Computed values

At the PET-MAD-S 1.6 (machine-learned potential) level, the tantalum niobium carbide TaNb2C3 (I4/mmm, #139) shows a wavenumber of the lowest-lying optical phonon at the Brillouin zone centre (negative if imaginary) of -67.22 cm-1.
According to HSE06+D3(BJ), GeSiS2Se2 (P1, #1) (P1 order with 58% unlike pairs) (remark: doubtful: it includes the strain energy of another functional's geometry) has a total energy minus that of the C2 configuration in which 67% of pairs are unlike of 1.598 meV per atom.
At the SevenNet-l3i5 (machine-learned potential) level, CaY6Ag intermetallic (P-6m2, #187) (remark: without LO-TO splitting) shows a highest phonon wavenumber at q = 0 (without LO–TO splitting) of 140 cm-1.
According to PW91, the titanium silicide TiSi (Cmmm, #65) has an average DOS within approximately ±0.2 eV of the Fermi level of 0.596 states/eV per atom and an average electron speed at the Fermi level of 4.278 10⁵ m/s.
At the r²SCAN+rVV10 level, alpha-V2O5 (Pmmn) shows a volume of 12.3 Å³/atom. Experiment gives it a volume of 12.80 Å³/atom (292 K, diffraction).
At the PBE+D3(BJ) level, Ti2SeTe3 (P3m1) (remark: without LO-TO splitting) shows a highest phonon wavenumber at q = 0 (without LO–TO splitting) of 292 cm-1.
At the r²SCAN level, the cadmium zinc oxide CdZn3O4 (I-42m, #121) (on the lattice of MgZn3O4) shows a m_e* of 0.14 mₑ.
According to GGA-PBEsol, TiTaNi4 intermetallic (F-43m, #216) has an average DOS within approximately ±0.2 eV of the Fermi level of 1.426 states/eV per atom and a maximum site-projected spin moment of 0.009 μB.
At the MACE-MPA-0 (machine-learned potential) level, wurtzite BP (P63mc) (-1.5% uniaxial strain along [11-20]) shows a volume of 11.7 Å³/atom. Measurements on unstrained BP (F-43m) find a volume of 11.68 Å³/atom (diffraction).
At the DFT-LDA level, the zirconium titanium oxide Zr3TiO8 (Pmm2, #25) shows a calculated smallest valence-to-conduction band gap at the same k-point of 2.868 eV.
At the GGA-PBEsol level, Ge4Si (Imma, #74) (-2.25% biaxial strain in the (010) plane) shows an a of 3.893 angstrom, a unit-cell parameter b of 4.037 angstrom, a c-axis length of 27.51 angstrom, a density of 4.895 g cm⁻³, a mean nearest-neighbour (NN) spacing of 2.400 angstrom and a d_min(Ge–first shell) of 2.408 angstrom.
At the GGA-PBE level, SnGeSi6 (R3m) (+3.6% biaxial strain in the (0001) plane, other dimensions held) (remark: without LO-TO splitting) shows a highest phonon wavenumber at q = 0 (without LO–TO splitting) of 438 cm-1.
At the MEAM (force field) level, Fe2Co3Ni3 intermetallic (Pmmm, #47) shows a wavenumber of the lowest-lying optical phonon at the Brillouin zone centre (negative if imaginary) of 144.1 cm-1.
According to GGA-PBE, cubic Mn3Ga (Fm-3m, #225) (+4.5% uniaxial strain along [110], other dimensions held) has a net spin moment of 0.01 μB/atom. Experimentally, Mn3Ga (cubic D0_3, Fm-3m) has a saturation moment per atom of 0.133 μB (film, 300 K, on V-buffered MgO, possible atomic disorder).
According to GGA-PBE, the indium gallium aluminum oxide In2GaAlO6 (Cm, #8) (-2% uniaxial strain along [010]) has a m_e* of 0.22 mₑ.
According to GLLB-SC, the cadmium zinc telluride CdZn5Te6 (C222, #21) has a harmonic average of the effective mass of holes over crystal directions of 0.275 mₑ.
According to PET-OMat-S (machine-learned potential), Mg2Bi intermetallic (P6/mmm, #191) has a wavenumber of the lowest-lying optical phonon at the Brillouin zone centre (negative if imaginary) of -100.0 cm-1.
At the GGA-PBEsol level, SnSi2Ge3 (I-4m2, #119) (+1% biaxial strain in the (001) plane) shows an a of 4.085 angstrom, a c-axis length of 17.06 angstrom, a density of 4.583 g cm⁻³, a mean nearest-neighbour (NN) spacing of 2.461 angstrom, a d_min(Ge–first shell) of 2.432 angstrom and a first-shell Ge bond distance (max.) of 2.599 angstrom.
According to HSE06@PBE, AgInAsCl (I212121) (+1% biaxial strain in the (001) plane) has a calculated smallest valence-to-conduction band gap at the same k-point of 1.191 eV.
At the HSEsol level, Ge2Sb2Te5 (Cm, #8) (+2.4% uniaxial strain along [010], other dimensions held) shows a calculated band gap of 0.00 eV. In experiments on unstrained Ge2Sb2Te5 (amorphous), the optical gap is 0.7 eV (optical absorption).
At the optB88-vdW level, Hf2ZrSnO8 (I-42m) shows a harmonic average of the effective mass of holes over crystal directions of 1.602 mₑ.
According to GGA-PBE, GaAlNP (Pmm2, #25) has a volume of 15.5 Å³/atom.
According to GGA-PBEsol, a two-dimensional crystal of nickel chloride NiCl2 (remark: without LO-TO splitting) has a highest phonon wavenumber at q = 0 (without LO–TO splitting) of 268 cm-1.
At the DFT-LDA level, sphene (CaTiSiO5) (C2/c, #15) (+3% biaxial strain in the (100) plane) shows a volume of 11.7 Å³/atom. Measurements on unstrained CaTiSiO5 (C2/c) find a volume of 12.44 Å³/atom (diffraction).